Calculated properties

| Compound | Symmetry | System | Functional | Remark | Theoretical minimum direct energy gap [eV] | observed |
|---|---|---|---|---|---|---|
| scheelite strontium tungstate | I4_1/a | - | r²SCAN0 | - | 7.32 | - |
| FePS3 | C2/m | - | DFT (PBE) | - | 0.61 | - |
| celestine (strontium sulfate) | - | - | HSEsol | - | 8.23 | - |
| CsCl-type cesium bromide | - | structure from r2SCAN with the rVV10 vdW correction | r²SCANh | - | 5.99 | band gap 7.3 eV (CsCl type, mostly low-temperature values) |
| Rb4Ge(P2Se6)2 | Pca21 | - | r2SCAN meta-GGA | - | 1.81 | - |
| spinel cadmium ferrite | Fd-3m | at the r2SCAN+U geometry | CAM-B3LYP | - | 6.56 | CdFe2O4 (alloy, Fd-3m): smallest direct gap 2.1 eV (film, 130 nm, optical absorption) |
| magnesium ferrite | Imma | - | HSE06+D3 | D3 may have made this false | 3.13 | - |
| Ag2O2Pd | Immm | geometry optimized with r2SCAN | QSGW with the vertex | - | 2.18 | - |
| Ag2BaS4Sn | I222 | - | HSE06 hybrid DFT | - | 2.12 | - |
| BaSnS2 | P21/c | on the r2SCAN+rVV10 structure | DD-r²SCANH with spin-orbit coupling | - | 2.91 | band gap 2.4 eV (monoclinic) |
| Ca2Fe2O5 | Pnma | - | HSEsol | - | 3.25 | - |
| 2H-molybdenum diselenide | - | structure from r2SCAN with the rVV10 vdW correction | r²SCANh | - | 1.90 | smallest direct gap 1.57 eV (300 K, A exciton transition energy, exciton binding not added) |
| delta-erbium(III) sulfide | P2_1/m | geometry optimized with r2SCAN | G₀W₀@HSE06 | 4f levels left out | 3.04 | band gap 2.58 eV (monoclinic, single crystal) |
| GaS9SbTb4 | Aea2 | geometry optimized with r2SCAN | PBE0 | 4f levels left out | 3.84 | band gap 2.44 eV (orthorhombic) |
| Mg3Al2Si3O12 | Ia-3d | on the r2SCAN structure | HISS | - | 8.33 | band gap 8.7 eV (pyrope, 300 K, normal-incidence specular reflectance) |
| FeLa4S10Sb2 | Pbcm | - | PBE0 | - | 2.84 | - |
| europium(II) fluoride | Fm-3m | - | r²SCAN+D3 | - | 0.15 | - |
| calcium iodide | P-3m1 | structure from r2SCAN with the rVV10 vdW correction | PBE0 | - | 5.88 | - |
| orpiment (arsenic trisulfide) | - | - | B3LYP | it relaxed far from the starting structure | 3.69 | As2S3 (phase not stated): smallest direct gap 2.8 eV (single crystal, absorption) |
| potassium ferrite | Pbca | - | HSE06+D3 | - | 4.76 | - |
| alpha-indium(I) chloride | - | - | r2SCAN meta-GGA | - | 2.44 | - |
| defect chalcopyrite mercury thiogallate | - | - | optB88-vdW | - | 1.47 | smallest direct gap 2.84 eV (thiogallate, 300 K, optical) |
| Ba3Ho2P4S16 | Pbcn | geometry optimized with r2SCAN | mTASK | 4f levels left out | 3.78 | - |
| half-Heusler ZrCoSb | F-43m | - | HSE06+D3 | - | 2.59 | - |